{"formula": "ReAg2Cl6", "sg": "R-3", "case": "sheet, 2 layers", "xc": "r2SCAN", "magnetic moment per atom [μB/atom]": 0.33}
{"formula": "MgCdPbO4", "sg": "Imma", "xc": "PBE+D3(BJ)", "remark": "doubtful: it includes the strain energy of another functional's geometry", "excess enthalpy over a mechanical mixture of Fd-3m Cd2PbO4 and Fd-3m Mg2PbO4 [meV atom⁻¹]": 35.97}
{"formula": "Ti3GeO8", "sg": "P2/m", "case": "neutral vacancy on the O sublattice (V_O) (site 4 of 4), simulation box of 48 atoms", "xc": "PBE", "total spin magnetic moment of the cell [Bohr magnetons]": 0.000}
{"formula": "D03 Fe3Si", "case": "As-on-Si substitution (As_Si), 1-in-8 replacement", "xc": "PBE", "remark": "doubtful: the average over energy may be far from the value at the Fermi level itself, and can even change the other way", "near-EF spin polarization [%]": 26.08}
{"formula": "γ-CuBr (110) surface", "case": "d_slab = 15.8 Å", "xc": "PW91", "remark": "doubtful: the cells may differ in a second way, such as a distortion that only some of them made, so their differences needn't come from the stated change", "γ_surf [J m⁻²]": 0.02}
{"formula": "NiFe", "sg": "C2/m", "xc": "revPBE", "electronic DOS in a window of about ±0.2 eV centered on the Fermi energy [states/eV per atom]": 0.931, "average band velocity magnitude at EF [10⁵ m/s]": 2.763, "near-EF spin polarization [%]": -65.87, "largest local spin magnetic moment μ_spin [Bohr magnetons]": 2.633, "measured": "Fe0.5Ni0.5 (alloy, Fm-3m): ordered moment 2.6 μB (for Fe, neutron diffraction and magnetometry)"}
{"formula": "MgZnO2", "sg": "P3m1", "case": "neutral vacancy on the Zn sublattice (V_Zn) (site 3 of 3), simulation box of 48 atoms", "xc": "r2SCAN+rVV10", "total spin magnetic moment of the cell [Bohr magnetons]": 2, "largest local spin magnetic moment μ_spin [Bohr magnetons]": 0.276}
{"formula": "LuGa3O6", "sg": "Cm", "xc": "HSE06@PBE", "computed band gap [eV]": 4.02}
{"formula": "In2NP", "sg": "R3m", "xc": "PBE", "lattice constant a [Å]": 3.878, "c-axis length [Å]": 19.36}
{"formula": "zinc blende SnGe (110) surface", "case": "10.8 Å film with H-terminated surfaces", "xc": "MS2", "VBM depth below vacuum [eV]": 4.61}
{"formula": "Re2C (10-10) surface", "sg": "P6_3/mmc", "case": "d_slab = 7.4 Å", "xc": "PBE", "computed band gap [eV]": 0.00}
{"formula": "CuPt-ordered In2PAs", "xc": "PBE0@PBE", "computed smallest direct gap [eV]": 1.343}
{"formula": "Y3In2N5 (11-20) surface", "sg": "R-3m", "case": "d_slab = 5.2 Å", "xc": "LDA", "computed band gap [eV]": 0.00}
{"formula": "Al2B3As5", "sg": "Cm", "xc": "PBEsol", "remark": "doubtful", "CBM effective mass [m₀]": 0.33}
{"formula": "W3GeSi5", "sg": "Fmm2", "case": "vanadium-on-W substitution (next to 1 Ge and 9 Si), 1-in-9 replacement", "xc": "r2SCAN", "remark": "doubtful", "electronic DOS in a window of about ±0.4 eV centered on the Fermi energy [states/eV per atom]": 0.169}
{"formula": "HfTiCl8", "sg": "P2", "xc": "PBE+D3(BJ)", "one-third of the trace of the high-frequency dielectric tensor": 3.540}
{"formula": "MgCdZnTe3", "sg": "P3m1", "case": "Ga-on-Zn substitution (Ga_Zn), 1-in-4 replacement", "xc": "r2SCAN", "remark": "doubtful: the moment doesn't fit the electron count, so bands are partly filled on this k-mesh", "total spin magnetic moment of the cell [Bohr magnetons]": 0.556, "largest local spin magnetic moment μ_spin [Bohr magnetons]": 0.130}
{"formula": "CaMn2Si4O12", "sg": "C2", "case": "neutral vacancy on the O sublattice (V_O) (site 3 of 6), simulation box of 38 atoms", "xc": "HSE06", "total spin magnetic moment of the cell [Bohr magnetons]": 16, "largest local spin magnetic moment μ_spin [Bohr magnetons]": 3.876}
{"formula": "CdZn3O4", "sg": "P3m1", "case": "neutral vacancy on the O sublattice (V_O) (site 3 of 8), 48-atom supercell, referenced to the pure elements", "xc": "PBE", "energy of formation [eV]": 3.77}
{"formula": "GaSc3B2N6", "sg": "Cm", "xc": "PBE", "computed band gap [eV]": 2.37}
{"formula": "Ge7C", "sg": "P3m1", "case": "Si-on-Ge substitution (Si_Ge) (site 5 of 7), 1-in-28 replacement", "xc": "rev-vdW-DF2", "electronic DOS in a window of about ±0.4 eV centered on the Fermi energy [states/eV per atom]": 0.133}
{"formula": "BiPd", "sg": "P6_3/mmc", "xc": "PBEsol", "formation energy [eV/atom]": -0.32}
{"formula": "ZrTa3C4 (010) surface", "sg": "P2_1/m", "case": "d_slab = 6.4 Å", "xc": "r2SCAN", "electronic DOS in a window of about ±0.2 eV centered on the Fermi energy [states/eV per atom]": 0.416}
{"formula": "zinc-blende GaP", "sg": "F-43m", "case": "(110) surface, 7.8 Å film", "xc": "WC", "conduction band minimum below the vacuum level [eV]": 4.22, "measured": "electron affinity 3.74 eV ((110) face, photoemission ionisation energy less the band gap)"}
{"formula": "L11 NiCu (10-10) surface", "sg": "R-3m", "case": "d_slab = 5.0 Å", "xc": "MACE-MPA-0 (machine-learned potential)", "γ_surf [J m⁻²]": 1.91}
{"formula": "HfZr3C2N2", "sg": "Cm", "xc": "PET-OMat-S (machine-learned potential)", "polycrystalline shear modulus in the Voigt-Reuss-Hill approximation [GPa]": 158.1, "Young's modulus (Voigt–Reuss–Hill average) [GPa]": 386.6, "Poisson's ratio νH in the Hill approximation": 0.223}
{"formula": "ScInN2", "sg": "P3m1", "case": "Pb substituting for In (site 1 of 3), 1 in 9", "xc": "PBE0", "remark": "doubtful", "total spin magnetic moment of the cell [Bohr magnetons]": 0.500, "largest local spin magnetic moment μ_spin [Bohr magnetons]": 0.124}
{"formula": "Sn4SiGe3O16", "sg": "Pmm2", "xc": "PBE", "CBM effective mass [m₀]": 0.20}
{"formula": "GeSiO4", "sg": "C222_1", "xc": "SevenNet-l3i5 (machine-learned potential)", "atomic volume [Å³/atom]": 15.4}
{"formula": "rock-salt PbSe", "sg": "Fm-3m", "case": "(110) surface, 19.8 Å film", "xc": "SCAN", "remark": "doubtful: it includes the strain energy of another functional's geometry", "γ_surf [J m⁻²]": 0.44}
{"formula": "ScAlN2", "sg": "Cm", "xc": "PET-OMAD-S (machine-learned potential)", "remark": "doubtful: the cell and its end members may not have kept one structure", "excess enthalpy over a mechanical mixture of P63mc AlN and P63mc ScN [meV atom⁻¹]": 111.7}
{"formula": "rucklidgeite (PbBi2Te4)", "sg": "R-3m", "case": "free-standing 2D crystal, layer count 1", "xc": "LDA (VWN)", "computed band gap [eV]": 0.95, "measured": "PbBi2Te4 (R-3m): band gap 0.23 eV (an indirect gap, at 17 K, by angle-resolved photoemission, on a single crystal)"}